Task: estimate the HSE06+D3 result for Cu2Be2Te3 (I-4m2).
Answer: calculated band-gap energy 1.41 eV

Q: What does HSE06 level and multiphonon plus radiative capture, with detailed balance give for the C dopant in Al₁₂Ga₂₄N₃₆?
A: The temperature of the DLTS peak maximum is 563 K.

Q: What does r2SCAN give for DyAlO₃ (R3̄c)?
A: The formation energy is -3.65 eV/atom.
When DyAlO3 (perovskite, Pnma) is measured, the formation enthalpy is -1794.6 kJ/mol (298 K).

Q: What does r2SCAN give for CdTe: CdTe with 2 Cl added and 3 Te removed, in charge state +2, structure 61010a?
A: The E_rel (start = 0) is -0.14 eV.

Q: What does r²SCAN+rVV10 give for Tl2BeTe2 (P-4m2)?
A: The mean atomic volume is 29.0 Å³ per atom.

Task: estimate the VASP (PBEsol with hybrid band edges) result for lithium-doped Cu₂O with a dopant concentration of 10^19.6 cm⁻³, annealed at 900 °C after growth at 990 °C, an anion share of 0.45 and a hydrogen partial pressure of 10^0 bar (remark: hydrogen from H2 or its compound with the anion, whichever gives it the lower chemical potential).
Answer: acceptor ionisation energy 0.145 eV, base-10 logarithm of the compensating charge per cubic centimeter 19.37, log₁₀(solubility/cm⁻³) 21.20 and solute supersaturation Δμ -0.402 eV

Task: estimate the r²SCAN+rVV10 result for Zr₃Tl₂N₂ (P6₃mc).
Answer: magnetization M 0.00 μB/atom

Q: What does our DFT code (r²SCAN) give for ZnSe containing 10^19.5 Li atoms/cm³, grown at 800 °C and anion richness 1 (0 = anion-poor, 1 = anion-rich)?
A: The log10 hole carrier concentration (cm-3) is 19.48, the acceptor ionisation energy is 0.0820 eV and the solute supersaturation Δμ is -0.191 eV.

Task: estimate the r2SCAN result for CsSr2Nb3O10 (P4/mmm).
Answer: mean atomic volume 15.0 Å³ per atom
Experiment gives CsSr2Nb3O10 (P4/mmm) a volume of 14.71 Å³/atom (diffraction).

Task: estimate the r2SCAN result for Y₂O₂BrCl (R3m).
Answer: mean atomic volume 20.8 Å³ per atom

Q: What does G0W0@r²SCAN give for VO(PO4) (P4/n)?
A: The quasi-particle gap from single-shot GW is 4.00 eV.

Task: estimate the r²SCAN+rVV10 result for Hf(HPO₃)₂ (P2₁/c).
Answer: ρ_calc 3.48 g/cm3, decomposition energy (negative if stable) 20 meV/atom and cohesive energy 5.57 eV/atom

Q: What does PBE give for LaScSi (P4/nmm)?
A: The magnetization M is 0.38 μB/atom.

Task: estimate the r²SCAN+rVV10 result for a (111)-oriented Ra₂RuH₆ surface (Fm3̄m).
Answer: ionisation energy 2.62 eV

Q: What does r2SCAN give for Ba₂RhIr₃ (R3̄m)?
A: The formation energy is -0.14 eV/atom.

Q: What does r²SCAN with spin-orbit coupling, by independent particles and with the shift to G0W0's gap, at 589 nm give for InGa3N4 (P63mc) (gap: G0W0, wavelength: 589, thickness: 500)?
A: The refractive index n at 589 nm with SOC (below the direct band gap) is 2.43 and the birefringence Δn at 589 nm for a photon energy below the direct gap with spin-orbit coupling included is 0.016.

Task: estimate the r²SCAN+rVV10 result for Na₃LuBr₆ (P2₁/c).
Answer: formation energy -1.90 eV/atom

Q: What does r2SCAN give for Ni₃GaAl₂ (P3̄m1)?
A: The ρ_calc is 7.05 g/cm3, the decomposition energy (negative if stable) is 10 meV/atom, the cohesive energy is 4.57 eV/atom and the N(EF) is 0.40 per eV per atom.

Task: estimate the rev-vdW-DF2 result for Be₂ThSe₄ (C222).
Answer: magnetization M 0.00 μB/atom

Task: estimate the r²SCAN with spin-orbit coupling result for Be2PoTe (P3m1).
Answer: r2SCAN overall share of conduction-band-edge spins along a single axis 48 % and valence-band-edge valley splitting calculated with r²SCAN 0.000 meV

Task: estimate the r2SCAN result for a (100)-oriented antiperovskite MgNi₃C surface (remark: on the MgNi side of (100), nearest to Ni).
Answer: r2SCAN activation energy for H₂ dissociation from the gas phase 0.12 eV, energy of the H₂ dissociation transition state with the r2SCAN functional 0.12 eV and r2SCAN energy of H₂ fragments coadsorbed on neighboring sites -1.34 eV

Task: estimate the r2SCAN result for PON (Cc).
Answer: formation energy -1.28 eV/atom
Measurements on PON (alloy, I-42d) find a formation enthalpy of -371.7 kJ/mol (298 K, high-temperature solution calorimetry in sodium molybdate melt).

Q: What does r²SCAN+rVV10 give for YThRu₂ (Pm3̄m)?
A: The magnetization M is 0.00 μB/atom.

Q: What does HSE06, with the vacuum from r²SCAN+rVV10 give for a (100)-oriented Ba₂ScO₃I surface (P4/nmm) (atoms: as cut)?
A: The ionisation energy calculated with HSE06 is 4.86 eV and the HSE06 electron affinity is 0.53 eV.

Q: What does VASP (PBEsol) give for 4H-SiC with aluminum doping of 10^20.5 cm⁻³ for a growth temperature of 1750 °C and an anion share of 0.8?
A: The log10 hole carrier concentration (cm-3) is 20.50, the log₁₀(solubility/cm⁻³) is 20.26 and the solute supersaturation Δμ is 0.217 eV.

Task: estimate the r2SCAN result for tetragonal inverse spinel Mg₂SnO₄.
Answer: ρ_calc 4.76 g/cm3, decomposition energy (negative if stable) -11 meV/atom and cohesive energy 5.09 eV/atom
Experiment gives Mg2SnO4 (Fd-3m) a density of 4.74 g/cm³.

Task: estimate the HSE06 result for K2WO4 (C2/m).
Answer: calculated direct gap Eg^dir 6.40 eV

Q: What does HSE06 give for Pr₄O₄S₃ (Amm2)?
A: The formation energy is -2.89 eV/atom.

Task: estimate the HSE06 result for Ba₂Ru₂HgAs₂ (P2₁/m).
Answer: calculated band-gap energy 0.00 eV

Q: What does r2SCAN give for MgTiO₂ (P6₃/mmc)?
A: The magnetization M is 0.00 μB/atom.

Task: estimate the r2SCAN result for Ti₅(CN₂)N₅ (Pmmm).
Answer: mean atomic volume 11.0 Å³ per atom

Task: estimate the HSE (25% exact exchange in Si, 33% in Ge) defect energies with mass action result for Ga-doped Ge (10^20.4 cm⁻³) grown at 400 °C.
Answer: log10 hole carrier concentration (cm-3) 20.40